Calculated properties

Pb2Cd2SnSe5 (P-1, #2), at 4 gigapascals by PBEsol → volume 24.0 Å³ per atom
Sr2CaPBi (P4/mmm, #123) by PBEsol → volume 34.9 Å³ per atom
Hf3MnPd12 (P4/mmm, #123) by r²SCAN → volume 15.6 Å³ per atom
Cd2Ge3O8 (C2/m, #12), uniaxially strained by -1.2% along [100] by PBEsol → volume 11.4 Å³ per atom
ordered GaAs0.4Sb0.6 (R3m, #160) by PBEsol → volume 26.2 Å³ per atom
Gd2CrO6 (I-42m, #121) by r²SCAN → volume 14.1 Å³ per atom
C18H12N2O2 (C2, #5), at 6 gigapascals by PET-OMat-S+D3(BJ) (machine-learned potential) → volume 7.8 Å³ per atom
SnGe5 (Cm, #8), at 2 gigapascals by LDA → volume 22.9 Å³ per atom
C12H4Sb2Se2 (P-1) by rVV10 → volume 13.9 Å³ per atom
PbMg2O3 (Immm, #71) by MACE-MPA-0 (machine-learned potential) → volume 12.9 Å³ per atom
Sc3GeN (Pm-3m, #221), at 6 gigapascals by LDA → volume 14.9 Å³ per atom
Pb2Zn2SeTe3 (P3m1) by r²SCAN+rVV10 → volume 35.6 Å³ per atom
Y4Sb3S (Pmm2), +1% biaxial strain in the (100) plane by MACE-MPA-0 (machine-learned potential) → volume 29.4 Å³ per atom
TiNi2Si3 (R3m, #160) by PET-OMat-S (machine-learned potential) → volume 13.9 Å³ per atom
Al4CN2Se (I-42m, #121) by MS2 → volume 13.2 Å³ per atom
Ta3Nb2Fe (Cmmm, #65), ↑↓↑↓ spin stacking of (010) planes by r²SCAN → volume 16.9 Å³ per atom
ZrIrAl (P-62m) by r²SCAN+SOC → volume 17.3 Å³ per atom
selenium(IV) oxide (Aea2, #41) by r²SCAN+D3(BJ) (remark: doubtful) → volume 15.8 Å³ per atom [expt.: SeO2 (P42/mbc): volume = 14.65 Å³/atom (173 K, diffraction)]
Sc2GeO4 (R-3m, #166), at 3 gigapascals by PBEsol → volume 12.3 Å³ per atom
Ba2CoOsO6 (P4/mmm), P4/mmm order with 67% unlike pairs by PBEsol → volume 12.5 Å³ per atom
ZnSe (P42/mnm) by Stillinger-Weber (force field) → volume 25.2 Å³ per atom [expt.: ZnSe (F-43m): volume = 22.55 Å³/atom (diffraction)]
Ir5Pd (Pm), at 4 GPa by SG4 → volume 14.0 Å³ per atom
K2AuCuSe2 (C2/m, #12), under biaxial strain of +1.5% in the (010) plane by HSE06 → volume 33.1 Å³ per atom
Cd5Li4 (I4/mmm, #139) by PBEsol → volume 18.7 Å³ per atom